DFT (PBE) run on ordered Ge0.5Si0.5O2 (Cm), Cm configuration, 50% heteroatomic pairs finished: V/N = 19 Å3/atom
DFT (r2SCAN) run on SrAl2Si2 (P-3m1) finished: V/N = 23 Å3/atom
MACE-MPA-0 (machine-learned potential) run on YLuSi2O7 (C2), +0.75% uniaxial strain along [010] finished: V/N = 13 Å3/atom
DFT (PBE) run on ordered Hf0.5Ti0.5N (Pmmn), biaxially strained by +0.75% in the (001) plane finished: V/N = 11 Å3/atom
DFT (r2SCAN) run on InGa3Al2P2As4 (P1), P1 configuration, 50% heteroatomic pairs finished: V/N = 23 Å3/atom
DFT (LDA) run on Ge3C2 (R3m) finished: V/N = 14 Å3/atom
PET-MAD-S 1.6 (machine-learned potential) run on BaCaTi2O6 (Amm2) finished: V/N = 12 Å3/atom
PET-OMat-S (machine-learned potential) run on KNaTa2S6 (P4/mmm), at 4 gigapascals finished: V/N = 22 Å3/atom
DFT (PBE) run on zinc-blende GaN (F-43m), at 2 gigapascals finished: V/N = 12 Å3/atom; vs measured: GaN (P63mc) at ambient pressure: volume 11.52 Å³/atom (diffraction)
GFN1-xTB (tight binding) run on In5NP2As2 (R3m) finished: V/N = 25 Å3/atom
optB88-vdW run on beta-Li2BeSiO4 finished: V/N = 9 Å3/atom; vs measured: volume 8.88 Å³/atom (diffraction)
DFT (PBE) run on LuAuGe (P63mc), +0.5% uniaxial strain along [0001] finished: V/N = 21 Å3/atom; vs measured: unstrained LuAuGe (P63mc): volume 19.68 Å³/atom (diffraction)
CHGNet 0.3.0 (machine-learned potential) run on BaCuSnO4 (I4mm), at 8 gigapascals finished: V/N = 13 Å3/atom
CHGNet 0.3.0 (machine-learned potential) run on rutile HfO2 finished: V/N = 13 Å3/atom; vs measured: HfO2 (P21/c): volume 11.53 Å³/atom (diffraction)
MACE-MPA-0 (machine-learned potential) run on InAlO3 (Cm) finished: V/N = 12 Å3/atom
MACE-MPA-0 (machine-learned potential) run on Ba2ZrSnO6 (P4/mmm), at 8 GPa, started as Amm2 finished: V/N = 14 Å3/atom